Computed values

Task: estimate the MS2 result for rocksalt HfN (Fm-3m).
Answer: average volume per atom 11.4 A^3/atom
Experiment gives it a volume of 11.53 Å³/atom (diffraction).

Q: What does SevenNet-0 (machine-learned potential) give for NiZrO3 (R-3)?
A: The G_VRH is 56.48 GPa, the VRH Young's modulus is 148.9 GPa, the isotropic Poisson ratio (VRH) is 0.318, the isotropic aggregate V_P is 6.156 km/s, the S-wave velocity of the polycrystalline material is 3.180 km/s and the Debye temperature Θ_D from the average sound velocity is 466.0 K.

Task: estimate the PBE result for defect chalcopyrite CdGa2Se4 (I-4) (-1.5% biaxial strain in the (001) plane).
Answer: average volume per atom 26.6 A^3/atom
As measured, unstrained CdGa2Se4 (I-4) has a volume of 25.28 Å³/atom (diffraction).

Q: What does PBE give for AuSiAs (F-43m)?
A: The average volume per atom is 20.7 A^3/atom.

Task: estimate the PBE result for Nb2P5 (Pnma) (-1% biaxial strain in the (001) plane).
Answer: density of states within about 0.4 eV of the Fermi energy 0.361 states/eV per atom, E_strained − E_unstrained 3.184 meV/atom and avg. in-plane stress (+ = tension) -3.156 GPa

Task: estimate the vdW-DF-C09 result for MgZn2S2Se (P3m1).
Answer: lowest ω_opt(Γ) (< 0 if imaginary) 61.71 cm-1

Q: What does LDA give for SnGeSi (C2/m) (+0.5% biaxial strain in the (001) plane)?
A: The density of states within about 0.2 eV of the Fermi energy is 0.051 states/eV per atom, the E_strained − E_unstrained is 0.510 meV/atom and the avg. in-plane stress (+ = tension) is 0.673 GPa.

Task: estimate the PET-MAD-S 1.6 (machine-learned potential) result for TlGaPAs (R3m).
Answer: C44 25.94 GPa, isotropic Poisson ratio (VRH) 0.289, isotropic aggregate V_P 3.927 km/s, S-wave velocity of the polycrystalline material 2.139 km/s and Debye temperature Θ_D from the average sound velocity 242.1 K

Task: estimate the PBE result for LuAlO3 (I4/mcm).
Answer: calculated bandgap energy 4.05 eV

Q: What does PBE give for ZrTaSiGe (Pmm2) (-0.5% biaxial strain in the (010) plane)?
A: The calculated bandgap energy is 0.00 eV.

Q: What does PBE give for Rb2N2O3Se2S (Pm) (-0.8% biaxial strain in the (001) plane)?
A: The calculated E_g^dir is 1.195 eV.

Q: What does PBEsol give for Na7MnAs4 (P-42m) (at 1 GPa)?
A: The net magnetization is 0.17 Bohr magnetons per atom.

Q: What does LDA give for Ge3Si3N8 (C2) (remark: doubtful)?
A: The m_h* (harmonic average over directions) is 1.338 m_0.

Q: What does SevenNet-0 (machine-learned potential) give for RbKAl2H8 (Cmmm) (remark: doubtful)?
A: The lowest ω_opt(Γ) (< 0 if imaginary) is 24.85 cm-1.

Task: estimate the PBEsol result for MoAl12 (Im-3) (-3% uniaxial strain along [111]).
Answer: lattice constant a 7.506 Å, D_calc 3.300 g/cm^3, mean nearest-neighbor separation 2.706 Å, shortest center-to-vertex distance in the Al coordination polyhedron 2.685 Å, first-shell Al bond distance (max.) 2.926 Å and mean ε_trans 0.875 %
Experiment gives unstrained MoAl12 (Im-3) a density of 3.28 g/cm³ (pycnometric). Experiment gives unstrained MoAl12 (body-centred cubic, Im-3) a = 7.573 Å.

Task: estimate the PBE+D3 result for Ga6P5As (P3m1).
Answer: calculated E_g^dir 1.133 eV

Task: estimate the MS2 result for antiperovskite Ti3InC (Pm-3m) (remark: doubtful: it includes the strain energy of another functional's geometry).
Answer: E_form -0.61 eV per atom

Q: What does LDA give for delta-GaSe (P63mc) (remark: doubtful: it includes the strain energy of another functional's geometry)?
A: The E_form is -0.55 eV per atom.
As measured, GaSe (phase not stated) has a formation enthalpy of -35 kcal/mol, or -0.759 eV/atom (298 K, combustion calorimetry).

Q: What does PBEsol give for In4P3As (Amm2) (+1% uniaxial strain along [001])?
A: The average volume per atom is 26.2 A^3/atom.

Task: estimate the MACE-MPA-0 (machine-learned potential) result for Pt3Zn3AlSn (Amm2).
Answer: average volume per atom 15.8 A^3/atom

Q: What does PET-MAD-S 1.6 (machine-learned potential) give for RbMg2AsS (I-4m2)?
A: The C11 is 48.10 GPa, the C12 is 31.71 GPa, the C13 is 16.17 GPa, the C33 is 75.22 GPa and the C44 is -10.26 GPa.

Q: What does TPSS give for TaMo3C4 (Cmmm) (remark: doubtful: it includes the strain energy of another functional's geometry)?
A: The E_form is -0.11 eV per atom.

Q: What does r2SCAN give for Na2MnV2O7 (P-421m)?
A: The max. atomic spin moment m_s is 4.420 Bohr magnetons.

Task: estimate the PET-OMat-S (machine-learned potential) result for Ti2Ni2AlSb (R3m).
Answer: lowest ω_opt(Γ) (< 0 if imaginary) 128.2 cm-1